Comparing methods with experiment: lattice constant c

RbPrSe2 (R-3m). Experiment gives 23.655 Å (153 K, X-ray diffraction). Calculations give 23.57 Å with GGA-PBEsol.

SrCd2As2 (P-3m1). Experiment gives 7.42 Å. Calculations give 7.341 Å with GGA-PBEsol, 7.456 Å with r²SCAN, 7.449 Å with HSE and 7.484 Å with GGA-PBE.

CaMnC2O6 (R-3). Measurements give 16.36 Å (kutnahorite), 16.34 Å (kutnohorite) and 16.349 Å (kutnahorite (dolomite type)). Calculations give 16.11 Å with GGA-PBEsol, 16.45 Å with HSE and 16.23 Å with r²SCAN.

Ni2In-type Mn2Sn (P63/mmc). Measurements give 5.486 Å (Ni2In type) and 5.5 Å (diffraction). Calculations give 5.369 Å with GGA-PBEsol.

BePd2 (I4/mmm). In the lab it is 9.715 Å (295 K, powder X-ray diffraction). Calculations give 9.801 Å with r²SCAN and 9.686 Å with GGA-PBEsol.

MgAgSb (I-4c2). Experiment gives 12.696 Å (295 K, powder XRD). Calculations give 12.65 Å with r²SCAN and 12.56 Å with GGA-PBEsol.

KLiTe (P4/nmm). Measurements give 7.717 Å (diffraction). Calculations give 7.7 Å with r²SCAN, 7.762 Å with GGA-PBE, 7.721 Å with HSE and 7.648 Å with GGA-PBEsol.

Ho2O2S (P-3m1). Measurements give 6.58 Å (La2O3 type). Calculations give 6.513 Å with GGA-PBEsol.

δ-VPO5. Experiment gives 8.608 Å (powder X-ray diffraction). Calculations give 8.649 Å with r²SCAN.

famatinite-type Cu3AsSe4. In the lab it is 10.957 Å (tetragonal, sphalerite-like). Calculations give 11.19 Å with GGA-PBE, 10.98 Å with GGA-PBEsol, 10.86 Å with LDA and 11.06 Å with r²SCAN.

Ni3In2S2 shandite. Measurements give 13.53 Å (shandite, 300 K, hexagonal setting, X-ray diffraction), 13.564 Å (shandite, rhombohedral, 300 K, hexagonal setting, powder XRD) and 13.563 Å (293 K, X-ray diffraction). Calculations give 13.64 Å with GGA-PBE and 13.39 Å with GGA-PBEsol.

TiZn2 (P63/mmc). Experiment gives 8.227 Å (hexagonal) and 8.21 Å (MgZn2 type (C14), X-ray diffraction). Calculations give 8.165 Å with GGA-PBE.